DFT results

Compound & Symmetry & Case & Method & Remark & Magnetic moment [μB/atom] & experimental value \\
\hline
triclinic Y6CoBr10 & #2 & - & PBE & - & 0.06 & - \\
Li23Gd6C & Fm-3m & - & PBE+U & - & 1.58 & - \\
stannite Cu2MnSnS4 & - & +1.5% biaxial strain in the (001) plane & LDA & - & 0.59 & unstrained Cu2MnSnS4 (I-42m): saturation moment per atom 0.5875 μB (in a saturating field, 1.4 K, vibrating-sample magnetometry) \\
CoCl2 & - & isolated sheet, +2.4% biaxial strain in its plane & r²SCAN & - & 1.00 & - \\
rhombohedral Mn2P2S3Se3 & #146 & +1% biaxial strain in the (0001) plane & LDA & - & 0.00 & - \\
Bi2RuVO6 & P4/mmm & - & r²SCAN & doubtful: the run may have ended in a false, metastable or unconverged electronic or spin state & 0.00 & - \\
orthorhombic Cr2Fe3O8 & #64 & - & r²SCAN & - & 0.77 & - \\
monoclinic Sr2RuNbO6 & #12 & +2% uniaxial strain along [010] & PBEsol & - & 0.10 & - \\